First-principles data

AlGaSc₂N₄ (I4̄, no. 82) by PET-OMat-S (machine-learned potential) → bulk modulus B_0 155 GPa
AlF3 (Pm-3m), neutral F interstitial, 32-atom cell, F-rich by SevenNet-0+D3(BJ) (machine-learned potential) → ΔE_f 0.46 eV
Hg₂Sr₃ (P4/mbm, no. 127), (100) facet, 4.6 Å thick film by PBE → calculated energy band gap 0.00 eV
CoMnNa₂As₂ (P4̄m2, no. 115), neutral interstitial Na, periodic cell with 24 atoms by PBE (remark: doubtful) → N(E) within ~0.4 eV of E_F 0.570 states/eV per atom, spin polarization P close to the Fermi level 26.38 %, total spin magnetic moment of the cell 8.522 Bohr magnetons, largest local magnetic moment (spin contribution) 2.998 Bohr magnetons
NbTiB₂ (Amm2, no. 38), neutral interstitial B, pure-element reservoirs, 28-atom supercell by PBEsol → ΔE_f 2.22 eV
bismuth oxyselenide (I4/mmm, no. 139), neutral Bi-on-Se antisite defect, periodic cell with 25 atoms by PBEsol (remark: doubtful) → total spin magnetic moment of the cell 0.978 Bohr magnetons, largest local magnetic moment (spin contribution) 0.383 Bohr magnetons
dibarium nitride (R3̄m, no. 166) by MACE-MPA-0 (machine-learned potential) → atomic volume 35.9 Å^3/atom; vs lab value: volume = 35.03 Å³/atom (293 K, diffraction)
In4AlAs5 (Cm), (010) surface, 8.6 Å film by PBE → ionisation energy 5.00 eV
magnesium tantalate (P4₂/mnm, no. 136), (001) facet, 18.4 Å thick film by PBE → calculated energy band gap 2.70 eV; vs lab value: MgTa2O6 (P42/mnm): optical gap = 4.28 eV (at an unstated temperature, from the absorption edge in transmission, on a single crystal)
NiCoFe₂B₂ (Cm, no. 8) by PBE (remark: doubtful: it includes the strain energy of another functional's geometry) → mixing energy relative to Fe₃NiB₂ and Co₃NiB₂ in the Fmm2 structure 3.369 meV atom⁻¹
ThCr2Si2-type Pd₂LaAs₂, neutral interstitial La, pure-element reservoirs, 25-atom supercell by r²SCAN+rVV10 (remark: doubtful: it includes the strain energy of another functional's geometry) → ΔE_f 2.13 eV
Mo₂STe₃ (P3m1, no. 156), neutral interstitial Te, periodic cell with 24 atoms by rev-vdW-DF2 → greatest distance moved by any host atom 1.174 Å